{"compound": "Ti7Sn4", "space_group": "R-3m", "method": "DFT-r2SCAN", "volume [Å³ per atom]": 19}
{"compound": "ZrSeTe", "space_group": "#156", "method": "MS2", "density of states within about 0.2 eV of the Fermi level [states/eV per atom]": 0.164, "mean Fermi velocity [10⁵ m/s]": 3.175}
{"compound": "Al₇Sb₅As₂", "space_group": "#160", "method": "DFT-PBEsol", "formation energy [eV per atom]": -0.2}
{"compound": "Co₂₁Ga₂B₆", "space_group": "#225", "system": "under 2 GPa", "method": "PBEsol+DMFT", "largest lasting moment of a d shell in the paramagnet [μB]": 0.611, "largest instantaneous moment of a d shell [μB]": 1.604, "mass enhancement of the quasiparticles": 1.764}
{"compound": "CsHI₂", "space_group": "#140", "system": "-1% uniaxial deformation along [100]", "method": "DFT-HSE06", "volume [Å³ per atom]": 44}
{"compound": "Y₃Tl", "space_group": "#221", "method": "DFT-HSE06", "elastic constant C44 [GPa]": 23.50, "Poisson's ratio (Hill average)": 0.299, "longitudinal speed of sound in a polycrystal [km/s]": 3.357, "transverse speed of sound in a polycrystal [km/s]": 1.797, "elastic Debye temperature [K]": 194.4}
{"compound": "Ga7AlTe3Se5", "space_group": "P3m1", "method": "HSE06+D3(BJ)", "theoretical smallest direct gap [eV]": 1.374, "hole mass (harmonic mean over directions) [m_e]": 0.325}
{"compound": "MgCd₄O₅", "space_group": "#87", "system": "+2% uniaxial deformation along [100]", "method": "DFT-r2SCAN", "energy relative to the unstrained cell [meV/atom]": 2.083, "uniaxial stress, positive in tension [GPa]": 2.723}
{"compound": "Ga₂TeS", "space_group": "#123", "system": "in the unit cell of Al₂TeS", "method": "DFT-PBEsol", "density of states within about 0.2 eV of the Fermi level [states/eV per atom]": 0.334, "mean Fermi velocity [10⁵ m/s]": 8.903}
{"compound": "tricalcium diphosphide", "space_group": "#194", "method": "DSH", "theoretical band gap [eV]": 2.6}
{"compound": "BeHg₃S₄", "space_group": "#215", "method": "vdW-DF3-opt1", "remark": "doubtful: the gap is so narrow that the bands may be inverted", "mean electron effective mass [electron masses]": 0.07}
{"compound": "In3AlN3As", "space_group": "P3m1", "method": "PET-OMat-S (machine-learned potential)", "volume [Å³ per atom]": 17}
{"compound": "alpha-lithium iodate", "method": "DFT-PBEsol", "theoretical band gap [eV]": 3.3, "experiment": "band gap = 4.37 eV (298 K)"}
{"compound": "lithium metaaluminate", "space_group": "#8", "method": "DFT-PBEsol", "volume [Å³ per atom]": 11, "experiment": "LiAlO2 (P41212): volume = 10.52 Å³/atom (diffraction)"}
{"compound": "Sr₂CaIrS₆", "space_group": "#14", "method": "SCAN+rVV10", "remark": "doubtful: it includes the strain energy of another functional's geometry", "formation energy [eV per atom]": -1.5}
{"compound": "NiNb", "space_group": "#221", "method": "DFT (LDA)", "volume [Å³ per atom]": 14}
{"compound": "Pb₃SnHgTe₅", "space_group": "#160", "method": "DFT-HSE06", "theoretical band gap [eV]": 0.4}
{"compound": "Zr₃NbN", "space_group": "#221", "method": "DFT-r2SCAN", "remark": "doubtful: two programs disagree under PBEsol", "volume [Å³ per atom]": 18}
{"compound": "MnCo3", "space_group": "P4/mmm", "method": "MEAM (force field)", "lowest optical phonon at the zone centre (negative if imaginary) [cm⁻¹]": 103.0}
{"compound": "Mg₄Pd₃In", "space_group": "#123", "system": "-1.2% uniaxial deformation along [001]", "method": "DFT-r2SCAN", "lattice constant a [Å]": 4.501, "lattice constant c [Å]": 6.717, "density [g/cm³]": 6.483, "mean distance to the nearest neighbour [Å]": 2.768, "shortest distance from Mg to its first shell of neighbours [Å]": 2.726, "longest distance from Mg to its first shell of neighbours [Å]": 3.183}
{"compound": "Ti₈Fe₃Ag", "space_group": "#123", "method": "EAM (force field)", "elastic constant C11 [GPa]": 150.3, "elastic constant C12 [GPa]": 95.39, "elastic constant C13 [GPa]": 115.6, "elastic constant C33 [GPa]": 105.5, "elastic constant C44 [GPa]": 77.33}
{"compound": "WMo₃S₇Se", "space_group": "#156", "method": "r2SCAN+D3(BJ)", "bulk modulus [GPa]": 59}
{"compound": "LuGa₂", "space_group": "#191", "method": "DFT-PBEsol", "formation energy [eV per atom]": -0.6}
{"compound": "MgPb3SnTe5", "space_group": "R3m", "system": "R3m order with 21% unlike pairs", "method": "MACE-MPA-0 (machine-learned potential)", "energy relative to the R3m order with 29% unlike pairs [meV/atom]": 0.609}
{"compound": "La₄Cu₄O₄SSe₃", "space_group": "#99", "method": "GW (G₀W₀@HSE06)", "theoretical band gap [eV]": 2.8}
{"compound": "Hf2VGe2", "space_group": "P4/mbm", "method": "DFT-HSE06", "volume [Å³ per atom]": 17}
{"compound": "SrNiO2", "space_group": "Cmcm", "system": "on the lattice of SrZnO2", "method": "DFT-PBEsol", "theoretical band gap [eV]": 0.0}
{"compound": "LuAgSi", "space_group": "#189", "method": "DFT-r2SCAN", "formation energy [eV per atom]": -0.6}
{"compound": "PdAuAg₂Sn₆", "space_group": "#3", "method": "DFT-r2SCAN", "shortest distance from Sn to its first shell of neighbours [Å]": 2.731, "longest distance from Sn to its first shell of neighbours [Å]": 3.462}
{"compound": "W₂Mo₂NbCrC₆", "space_group": "#8", "system": "-3.6% isotropic strain within the (001) plane", "method": "DFT-r2SCAN", "lattice constant a [Å]": 5.610, "lattice constant b [Å]": 5.414, "lattice constant c [Å]": 7.854, "density [g/cm³]": 10.99, "mean distance to the nearest neighbour [Å]": 2.126, "shortest distance from W to its first shell of neighbours [Å]": 2.139}
{"compound": "Zr3TiO8", "space_group": "P-43m", "system": "+2.4% biaxial strain in the (001) plane, other dimensions held", "method": "MN15-L", "theoretical band gap [eV]": 4.2}
{"compound": "SrMg₅", "space_group": "#191", "method": "DFT-PBEsol", "volume [Å³ per atom]": 27}